Simulation summary

We ran DFT (PBEsol) on the (010) surface of Nb3CN2 (Amm2) (13.7 Å film) and found that its work function is 4.18 eV.
When a neutral vacant Be site (VBe) (site 1 of 3) in Be₃Cu (C2/m) (24-atom host supercell, Cu-rich regime) is calculated with DFT (PBE) (remark: doubtful: it includes the strain energy of another functional's geometry), the formation energy is 0.66 eV.
We ran r2SCAN+rVV10 on Pt₂SSe₂Te (P3m1) and found that its density of states within about 0.4 eV of the Fermi level is 0.218 states/eV per atom.
When a neutral vacant C site (VC) (site 3 of 3) in ordered Hf₀.₈Zr₀.₂C (R3̄m) (supercell of 30 atoms) is calculated with DFT (PBEsol), the density of states within about 0.4 eV of the Fermi level is 0.148 states/eV per atom.
We ran DFT (PBE) on Ga substituting for Si (GaSi) (site 6 of 7) in ordered Ge₀.₁₂₅Si₀.₈₇₅C (P3m1) (Ga doping level: 14.3%) and found that its lattice constant a is 3.130 Å and its lattice constant c is 20.86 Å.
We ran DFT (PBE) on the alpha-quartz germanium dioxide(0001) surface (film 7.7 angstroms in thickness) and found that its ionization energy is 8.21 eV.
When a neutral Sn vacancy (site 1 of 2) in Sn2GeSi5 (R3m) (32-atom cell, from the pure elements) is calculated with r2SCAN meta-GGA, the formation energy is 1.74 eV.
When AgAu₂In (F222) is calculated with DFT-LDA (remark: doubtful: it includes the strain energy of another functional's geometry), the energy of mixing from Au3In and Ag3In in the I4/mmm structure is -35.59 meV/atom.
When the LaZnSbO(100) surface (P4/nmm) (film 8.5 angstroms in thickness) is calculated with DFT (PBE), the mean distance to the nearest neighbour is 2.472 Å, the distance between the film's outermost nuclei is 6.819 Å and the shortest distance between two atoms is 2.227 Å.
When a neutral O vacancy (site 2 of 2) in GeHfO4 (P63mc) (36-atom cell) is calculated with HSE06@PBE, the theoretical widest gap near the Fermi level is 4.941 eV and the theoretical gap between filled and empty levels is 4.941 eV.
In the lab, CdAl2Se4 (I-4) shows a volume of 25.20 Å³/atom (diffraction). We ran PET-OMAD-S+D3(BJ) (machine-learned potential) on defect chalcopyrite cadmium aluminum selenide and found that its volume is 24.1 Å³/atom.
When CsRbO6Cl2 (R3m) is calculated with DFT (PBE), the bulk modulus is 9 GPa.
When Hg substituting for Al (HgAl) (next to 2 Ag, 6 Al and 4 Ta) in Ta₂AgAl₅ (P4/mmm) (1/20 substitution) is calculated with DFT (PBEsol), the density of states within about 0.4 eV of the Fermi level is 0.550 states/eV per atom.
We ran DFT (PBE) on the ZrTiGe₂Si₂(100) surface (C2) (film 4.4 angstroms in thickness) and found that its density of states within about 0.2 eV of the Fermi level is 0.597 states/eV per atom.
When an ultrathin sheet of ordered Ga₀.₅Al₀.₅Te (P3m1) (1L) is calculated with PBE+D3 (remark: doubtful), the ionization energy is 5.43 eV.
As measured, PbTe (Fm-3m) has an electron affinity of 4.6 eV. When a (110)-oriented surface of altaite (lead telluride) (film 18.6 angstroms in thickness) is calculated with PW91, the electron affinity is 4.04 eV.
When Co substituting for Mn (CoMn) in Cu3Au-type MnNi₃ (1/8 substitution) is calculated with DFT (PBE), the lattice constant a is 3.565 Å, the mean distance from the doped site to its 12 nearest neighbours is 2.491 Å and the change in volume per atom is -0.040 %.
When the TiWGe(101̄0) surface (P6̄2m) (film 6.1 angstroms in thickness) is calculated with DFT (PBEsol), the mean distance to the nearest neighbour is 2.521 Å, the distance between the film's outermost nuclei is 4.305 Å and the shortest distance between two atoms is 2.465 Å.
We ran rSCAN on YScAl₂O₆ (R3) and found that its mean electron effective mass is 0.84 m_e.
We ran DFT (PBEsol) on a neutral vacant O site (VO) (site 1 of 5) in K₂TaNbO₆ (Pm) (30-atom cell, μ_i = μ_i(pure element)) (remark: doubtful) and found that its formation energy is 5.43 eV.
When P substituting for Se (PSe) in MoSeTe (P6₃mc) (1/8 substitution) is calculated with PBE+D3(BJ), the theoretical gap between filled and empty levels is 0.000 eV.
When the TiPdSi₂(010) surface (P2₁/m) (film 5.3 angstroms in thickness) is calculated with DFT (PBE), the density of states within about 0.2 eV of the Fermi level is 0.604 states/eV per atom.
We ran DFT (PBEsol) on K2MgZnF6 (Fm-3m) and found that its volume is 13.0 Å³/atom.
We ran HSE06 hybrid DFT on the Al₃P₂As(112̄0) surface (P3m1) (film 5.9 angstroms in thickness) and found that its theoretical band gap is 0.98 eV.
When the Hf₂TiN₃(001) surface (Immm) (film 9.4 angstroms in thickness) is calculated with DFT (PBEsol), the mean distance to the nearest neighbour is 2.132 Å, the distance between the film's outermost nuclei is 7.624 Å and the shortest distance between two atoms is 2.062 Å.
We ran DFT (PBE) on Al2AsP (P-4m2) and found that its volume is 22.2 Å³/atom.
We ran PET-OMAD-S (machine-learned potential) on the ordered HgS₀.₅Se₀.₅(010) surface (Cm) (film 10.6 angstroms in thickness) and found that its surface energy is 0.16 J/m2.
When N substituting for O in TiO (Pm-3m) (1 in 12) is calculated with DFT (PBE), the substitution energy is 3.11 eV.
When the CaGa(100) surface (Cmcm) (film 7.9 angstroms in thickness) is calculated with DFT (PBE), the density of states within about 0.2 eV of the Fermi level is 0.586 states/eV per atom.
When NbMoCSi (P3m1) is calculated with AM05 (remark: doubtful: the average over energy may be far from the value at the Fermi level itself, and can even change the other way), the density of states within about 0.4 eV of the Fermi level is 0.611 states/eV per atom.
When MnTiP₂ (P3̄m1) is calculated with DFT (PBE), the lattice constant a is 3.402 Å and the lattice constant c is 5.753 Å.
When ordered Mg₀.₅Cd₀.₅Te (R3m) is calculated with DFT (PBE), the lattice constant a is 4.646 Å, the lattice constant c is 22.69 Å, the density is 4.604 g/cm³, the mean distance to the nearest neighbour is 2.831 Å and the shortest distance between two atoms is 2.820 Å.